Calculated properties

[DFT-r2SCAN] CdHgIr2O6 in Amm2: calculated VBM–CBM gap = 0.00 eV
[DFT-HSE06] zinc-blende cadmium selenide: calculated VBM–CBM gap = 1.47 eV [experiment: band gap 1.7 eV (sphalerite, 300 K, direct)]
[HSEsol] TiAsI in P3m1, trigonal, 2D slab, layer number N = 1: calculated VBM–CBM gap = 1.51 eV
[DFT-PBEsol] Sn3Ge3H2, 2D slab, F substituted for the outermost H atoms: calculated VBM–CBM gap = 0.00 eV
[optB88-vdW] rock-salt aluminum arsenide: calculated VBM–CBM gap = 0.00 eV [experiment: AlAs (F-43m): band gap 2.15 eV (300 K)]
[HSE03] γ-aluminum hydride: calculated VBM–CBM gap = 4.01 eV [experiment: AlH3 (R-3c): optical gap 3.72 eV (powder, UV-vis diffuse reflectance absorption edge)]
[DFT (LDA)] W (tungsten), film with its surfaces parallel to the (110) planes, t ≈ 11 Å, outermost W atoms replaced with Nb: calculated VBM–CBM gap = 0.00 eV
[r2SCAN+D3(BJ)] β-indium monoselenide in P63/mmc, hexagonal, 2D slab, layer number N = 1: calculated VBM–CBM gap = 2.04 eV [experiment: InSe (P63/mmc): band gap 1.34 eV (as the energy of the lowest free exciton, at 17 K, by optical absorption, on a single crystal)]
[PW91] NaSb in P21/c: calculated VBM–CBM gap = 0.40 eV [experiment: band gap 0.8 eV (monoclinic, approximate)]
[PBE0@PBE] SiO2 in I41/amd, (100) surface, 7.1 Å film: calculated VBM–CBM gap = 6.98 eV [experiment: bulk SiO2 (phase not stated): band gap 9.0 eV (indirect)]
[DFT-PBEsol] NbSe2 in P63/mmc, sheet, 1 layer: calculated VBM–CBM gap = 0.00 eV [experiment: bulk NbSe2 (P63/mmc): band gap 0 eV (a metal, no gap)]
[HSEsol] Al5P4As in R3m, rhombohedral: calculated VBM–CBM gap = 1.93 eV
[HSE06@PBE] Hg2Mg5ZnS4Se4 in P1, triclinic: calculated VBM–CBM gap = 2.28 eV
[HSE06@PBE] In3GaSe3S in Cm, monoclinic, 2D slab, 2-layer-thick film: calculated VBM–CBM gap = 1.79 eV
[HSE06@PBE] SnGe2S3Se3 in P31m, trigonal, 2D slab, layer number N = 1: calculated VBM–CBM gap = 0.97 eV
[PBE0@PBE] KCl (potassium chloride): calculated VBM–CBM gap = 7.37 eV [experiment: band gap 8.7 eV (rock salt, mostly low-temperature values)]
[PBE+D3(BJ)] Ge2SiC in P3m1, trigonal, (11-20) face, thickness t = 3.6 Å (remark: doubtful: the gap is so narrow that the bands may be crossed or inverted): calculated VBM–CBM gap = 0.03 eV
[DFT-PBE] Cd2SSe in R3m, (11-20) surface, 4.2 Å film: calculated VBM–CBM gap = 2.22 eV
[r2SCAN+D3(BJ)] In2AsBi in P4mm, sheet, 3 layers: calculated VBM–CBM gap = 0.00 eV
[HSE06@PBE] InGa2AlP4 in Cm, monoclinic, (010) face, thickness t = 7.8 Å: calculated VBM–CBM gap = 2.45 eV
[HSE06@PBE] SnSi2O6 in C2, monoclinic: calculated VBM–CBM gap = 5.22 eV
[DFT-PBE] MgGeO3 (magnesium metagermanate) in C2/m, monoclinic, (001) face, thickness t = 5.9 Å (remark: doubtful): calculated VBM–CBM gap = 2.30 eV [experiment: bulk MgGeO3 (Pbca): optical gap 5.68 eV (polycrystal, 295 K, diffuse reflectance)]
[DFT-HSE06] Cs2AgBiBr6 (cesium silver bismuth bromide) in P4/mmm, tetragonal: calculated VBM–CBM gap = 0.00 eV [experiment: Cs2AgBiBr6 (cubic double perovskite, Fm-3m): band gap 2.05 eV (powder, UV-Vis absorption)]
[DFT (LDA)] AuCu3-type ScIn3, (111) face, thickness t = 10.3 Å: calculated VBM–CBM gap = 0.00 eV
[DFT-PBEsol] IrCu in P4/mmm, tetragonal, (110) face, thickness t = 7.5 Å: calculated VBM–CBM gap = 0.00 eV
[HSE06@PBE] CaAl2Ga2O7 in P-1, triclinic: calculated VBM–CBM gap = 4.88 eV
[DFT-PBE] InGa4Al3SbAs7 in Pm, monoclinic: calculated VBM–CBM gap = 0.27 eV
[HSE06@PBE] Bi3SbTe6 in Pm, monoclinic, 2D slab, 2-layer-thick film: calculated VBM–CBM gap = 0.77 eV
[GLLB-SC] ZrTiO4 (zirconium titanate) in P21/m, monoclinic: calculated VBM–CBM gap = 5.30 eV [experiment: ZrTiO4 (alloy, Pbcn): band gap 3.65 eV (diffuse reflectance at room temperature)]
[HSE06@PBE] Ga6P3Sb2As in C2, monoclinic, (100) face, thickness t = 6.1 Å: calculated VBM–CBM gap = 1.04 eV
[DFT-r2SCAN] AuTl2 in I4/mcm, tetragonal: calculated VBM–CBM gap = 0.00 eV [experiment: band gap 0 eV (CuAl2 type (C16), metastable, a metal, no gap)]
[revPBE] InGaAlPAs2 in Pm: calculated VBM–CBM gap = 0.79 eV